First-principles data

MACE-MPA-0 (machine-learned potential) gives Sr2Pt6Si [C2/m] (+3% uniaxial strain along [100]) an average volume per atom of 19.2 Å3/atom.

PET-OMAD-S (machine-learned potential) predicts that HfRh5 [Cmmm] (-1.5% biaxial strain in the (100) plane) has an average volume per atom of 14.1 Å3/atom.

MGGAC predicts that β-KrF2 [P42/mnm] (at 2 GPa) (remark: doubtful) has a conduction-band effective mass of 1.20 m_e.

r2SCAN meta-GGA predicts that LiCd2InSe4 [I-42m] has a conduction-band effective mass of 0.17 m_e.

RPA@r2SCAN predicts that SnPAs2 [R3m] (remark: doubtful: it includes the strain energy of another functional's geometry) has a formation energy per atom of 0.20 eV per atom.

DFT-LDA predicts that TaPt2 [Fd-3m] has a density of states within about 0.2 eV of the Fermi energy of 0.980 states/eV per atom.

PET-OMat-S (machine-learned potential) gives Ta2Mo5Co [Pmmm] a formation energy per atom of -0.05 eV per atom.

SevenNet-l3i5 (machine-learned potential) predicts that TiRh7 [Fm-3m] (-2% biaxial strain in the (110) plane) has a strain energy of 15.36 meV/atom and a mean in-plane stress (negative in compression) of -8.689 GPa.

M06-SX gives NaAg3HfTe4 [P-43m] a conduction-band effective mass of 1.62 m_e.

OFR2 gives Pt7Pb [Fm-3m] (on the lattice of Pt7Ge) a density of states within about 0.2 eV of the Fermi energy of 1.048 states/eV per atom.

r2SCAN+rVV10 gives CuAg2Sn4 [C2/m] a formation energy per atom of 0.06 eV per atom.

AM05 predicts that NiAgAl2 [Fm-3m] has an average volume per atom of 13.8 Å3/atom.

r2SCAN meta-GGA predicts that In3Ga4AlAs8 [Pm] (+2% biaxial strain in the (010) plane) has an average volume per atom of 25.6 Å3/atom.

GAM gives KIrTe2 [P-3m1] a conduction-band effective mass of 0.28 m_e.

HSE06 hybrid DFT predicts that Cd3Zn4SSe6 [Cm] (+1.5% uniaxial strain along [010]) has a computed bandgap of 1.95 eV.

MACE-MPA-0 (machine-learned potential) predicts that Mg6S3Se2Te [R3m] (remark: without LO-TO splitting) has an ω_max(Γ) of 365 1/cm.

r2SCAN meta-GGA predicts that Sc2FeIn4Sn2 [I4/mmm] has a density of states within about 0.2 eV of the Fermi energy of 0.406 states/eV per atom, a shear modulus (VRH average) of 25.37 GPa, a VRH-averaged elastic modulus E of 68.43 GPa, a c11 of 123.7 GPa, a c12 of 33.76 GPa and a c13 of 59.40 GPa.

DFT-LDA predicts that Mn2O3 [Ia-3] has an average volume per atom of 9.7 Å3/atom. In experiments on it, the volume is 10.44 Å³/atom (diffraction).

MACE-MPA-0 (machine-learned potential) predicts that BaAl2HfO6 [R32] has a min. optical phonon freq. at Γ (imag. as negative) of -230.4 1/cm.

DD-PBE0 predicts that γ-nitrogen (N) (at 1 GPa) has a computed lowest direct bandgap of 13.78 eV. As measured, N2 (Pa-3) has an optical gap of 8.5 eV (film, 6 K, VUV absorption).

EAM (force field) predicts that Ta2W5 [C2/m] (+1% biaxial strain in the (001) plane) has a strain energy of 4.589 meV/atom and a mean in-plane stress (negative in compression) of 4.431 GPa.

DFT-LDA predicts that CsNpCuS3 [Cmcm] has an average volume per atom of 23.9 Å3/atom. In the lab, it shows a volume of 25.55 Å³/atom (100 K, diffraction).

DFT (PBEsol) gives Mg3SnSi2O8 [C2/m] (-2% biaxial strain in the (100) plane) a strain energy of 5.752 meV/atom and a mean in-plane stress (negative in compression) of -3.679 GPa.

r2SCAN meta-GGA gives CdH2F4 [Fddd] a shear modulus (VRH average) of 22.98 GPa, a VRH-averaged elastic modulus E of 62.56 GPa, a νH of 0.361, a polycrystalline longitudinal elastic wave velocity vl of 4.903 km s⁻¹ and a polycrystalline transverse sound velocity of 2.284 km s⁻¹.

HSE06 hybrid DFT gives Ni3Sb [I4/mmm] a bulk modulus of 187 GPa.

HSE06 hybrid DFT predicts that La3Y2LuO9 [P3m1] has a mass per unit volume of 6.847 g/cm³, a mean nearest-neighbour distance of 2.332 Å, a unit-cell parameter a of 3.782 Å, a length of lattice vector c of 17.88 Å and a mean Lu-site bond distance (CN = 4) of 2.231 Å.

r2SCAN meta-GGA gives ZrPt7 [Fm-3m] (+3% uniaxial strain along [111], other dimensions held) a density of states within about 0.2 eV of the Fermi energy of 0.971 states/eV per atom and a uniaxial stress σ (positive in tension) of 9.732 GPa.

MS-PBEl predicts that CrCo3 [Pm-3m] has an average volume per atom of 10.2 Å3/atom.

DFT (PBEsol) predicts that PbCoS2 [P4/nmm] (spins alternating (100) planes) has a density of states within about 0.4 eV of the Fermi energy of 0.593 states/eV per atom and a ΔE vs. the FM-initialized calculation of 0.55 meV per Co atom.

DFT (PBEsol) gives In2Pb [Fm-3m] (remark: doubtful) a density of states within about 0.2 eV of the Fermi energy of 0.271 states/eV per atom.

r2SCAN meta-GGA predicts that In2Ga3As3Sb2 [R3m] (+1.5% uniaxial strain along [0001]) has a mean transverse strain ε_trans of -0.308 %.

DFT (PBEsol) gives Y4PdCu2Zn [R-3m] a min. optical phonon freq. at Γ (imag. as negative) of 61.59 1/cm.